Calculated properties

Substitutional arsenic on the germanium site (site 3 of 7) in ordered Ge₀.₈₇₅Si₀.₁₂₅ in R3m, no. 160 (1 in 28) was studied in r2SCAN meta-GGA (remark: doubtful), where its substitution energy equals 0.5 eV.
Within MACE-MPA-0 (machine-learned potential), In₂AlScO₆ in R3, no. 146 is found to have a mixing energy relative to ScIn₃O₆ and ScAl₃O₆ in the R3 structure of 25.75 meV per atom.
Within DFT-LDA, the (001) surface plane of IrBa₂O₄ in I4/mmm, no. 139 (13.1 Å film) is found to have a computed bandgap energy of 0.0 eV. Measurements on IrBa2O4 (I4/mmm) find a band gap of 0.11 eV (film, 295 K, optical absorption edge).
Within SevenNet-l3i5 (machine-learned potential), the neutral carbon vacancy (site 1 of 3) in Ta₅ZrC₆ in P-3m1, no. 164 (48-atom cell, from the pure elements) is found to have a defect formation energy of 0.6 eV.
The (100) surface plane of PdCo₆ in C2/m, no. 12 (4.2 Å film) was studied in DFT (PBE), where its mean nearest-neighbour distance equals 2.395 angstrom, its film thickness measured between the outermost atomic centers equals 3.416 angstrom and its minimum interatomic distance equals 2.365 angstrom.
Zn₄MgHgS₄Se₂ in Cm, no. 8 was studied in PET-OMAD-S (machine-learned potential), where its transverse elastic wave velocity in the polycrystal equals 2.177 km s⁻¹ and its Debye temperature from elastic constants equals 260.8 K.
Within HSE06@PBE, In substituting for Ga (site 2 of 2) in GaAl2N3 in P3m1 (1 in 8) is found to have a computed maximum bandgap in the neighbourhood of the Fermi energy of 3.813 eV and a computed energy gap between occupied and unoccupied states of 3.813 eV. In experiments on GaAl2N3 (alloy, P63mc), the band gap is 4.87 eV (film, optical transmittance and reflectance).
The (110) surface of CaHF in F-43m (9.7 Å film) was studied in HSE06@PBE, where its E_vac − E_CBM equals 0.8 eV.
A neutral Al vacancy (site 3 of 3) in TiAl3O6 in R3 (40-atom cell) was studied in DFT (PBEsol), where its total spin magnetic moment of the cell equals 1 Bohr magnetons and its maximum atom-resolved spin moment equals 0.327 Bohr magnetons.
Within DFT (PBEsol), Al₆YLa in P-6m2, no. 187 is found to have a density of electronic states g(E) within roughly 0.4 eV on either side of the Fermi level of 0.338 states/eV per atom, a G_H of 44.08 GPa, a polycrystalline Young's modulus (Hill) of 109.6 GPa, a highest Gamma-point phonon wavenumber of the calculated cell of 325.5 cm-1, a mixing energy relative to YAl₃ and LaAl₃ in the P63/mmc structure of 11.57 meV per atom and a Poisson's ratio (Hill) of 0.243.
The (110) surface of zinc-blende SiGe in F-43m (3.9 Å film, hydrogen-capped) was studied in DFT-LDA, where its ionization energy equals 5.1 eV.
A sheet of SnTaVS6 in P312 (2 layers) was studied in PBE+D3(BJ), where its magnetic moment per atom equals 0.1 Bohr magnetons per atom.
HfZrGe2O8 in P422 was studied in DFT (PBEsol), where its atomic volume equals 10 A^3/atom.
Within DFT-LDA, HfMoCo2Si2 in Pmn21 (remark: doubtful: the average over energy may be far from the value at the Fermi level itself, and can even change the other way) is found to have a density of electronic states g(E) within roughly 0.4 eV on either side of the Fermi level of 0.588 states/eV per atom.
The (11-20) surface of ZnGeN2 in R3m (4.8 Å film) was studied in DFT (PBEsol), where its computed bandgap energy equals 0.6 eV. When bulk ZnGeN2 (Pna21) is measured, the band gap is 3.2 eV.
Within PBE0, willemite-II Si₃N₄ is found to have a computed maximum bandgap in the neighbourhood of the Fermi energy of 6.294 eV and a computed energy gap between occupied and unoccupied states of 6.294 eV. When Si3N4 (amorphous) is measured, the band gap is 5.0 eV (298 K).
Within DFT (PBE), the (100) surface plane of orthorhombic Cu₂GeSe₃ (4.0 Å film) is found to have a mean nearest-neighbour distance of 2.346 angstrom, a film thickness measured between the outermost atomic centers of 2.547 angstrom and a minimum interatomic distance of 2.332 angstrom.
Neutral hafnium on the silver site (6-fold site) in WHfAg₂S₆ in R3, no. 146 (30-atom cell, from the pure elements) was studied in DFT-LDA (remark: doubtful: it includes the strain energy of another functional's geometry), where its defect formation energy equals -4.4 eV.
Within rev-vdW-DF2, PtSnSe₄ in C2/m, no. 12 is found to have a heat of formation of -0.4 eV/atom.
The (11-20) surface plane of CoFe₂Mn in P3m1, no. 156 (4.9 Å film) was studied in DFT (PBEsol) (remark: doubtful: the cells may differ in a second way, such as a distortion that only some of them made, so their differences needn't come from the stated change), where its surface energy per unit area equals 3.8 J/m².
Within DFT (PBEsol), the (101) surface plane of CuO in P4₂/mmc, no. 131 (5.1 Å film) is found to have a surface energy per unit area of 0.9 J/m².
Within PBE0, neutral aluminum on the gallium site in ordered In₀.₅Ga₀.₂₅Al₀.₂₅N in P3m1, no. 156 (32-atom cell) is found to have a computed maximum bandgap in the neighbourhood of the Fermi energy of 2.416 eV and a computed energy gap between occupied and unoccupied states of 2.416 eV.
Within GLLB-SC, ordered SnSe₀.₂₅S₁.₇₅ in P3m1, no. 156 is found to have a hole effective mass m_h* harmonically averaged over directions of 0.922 m₀.
The neutral germanium vacancy (site 4 of 5) in Ge₅Si₇ in P3m1, no. 156 (36-atom cell) was studied in DFT (PBEsol), where its computed energy gap between occupied and unoccupied states equals 0.000 eV.
Cu3Au-type Pt₃Mn was studied in revPBE, where its magnetic moment per atom equals 1.1 Bohr magnetons per atom. In experiments on it, the saturation moment per atom is 1.03 μB (Cu3Au type, 77 K).
A sheet of Ga6TeS2Se3 was studied in PET-OMAD-S (machine-learned potential) (remark: doubtful: the cell and its end members may not have kept one structure), where its alloy formation energy referenced to the corresponding Ga₂TeSe and Ga₂SSe sheets equals -8.327 meV per atom.
Substitutional bismuth on the selenium site (next to 3 Mo) in MoNbSe₄ in P-6m2, no. 187 (6.25% Bi) was studied in r2SCAN+rVV10 (remark: doubtful), where its density of electronic states g(E) within roughly 0.4 eV on either side of the Fermi level equals 0.490 states/eV per atom.
half-Heusler NiYSb was studied in SevenNet-l3i5 (machine-learned potential), where its K_0 equals 102 GPa.
The (001) surface plane of FeCo in Imma, no. 74 (7.9 Å film) was studied in r2SCAN meta-GGA (remark: doubtful: it includes the strain energy of another functional's geometry), where its surface energy per unit area equals 2.5 J/m².
Within DFT (PBE), the (11-20) surface plane of Sn₂Pd₂TaSc in R3m, no. 160 (8.9 Å film) is found to have a work function Φ of 4.2 eV.
TiSc₂SiO₇ in Cm, no. 8 was studied in SevenNet-0 (machine-learned potential), where its atomic volume equals 13 A^3/atom.
Within DFT (PBE), P substituting for Ge in Si2CGe in R3m (1 in 7) is found to have a substitution energy of -0.9 eV.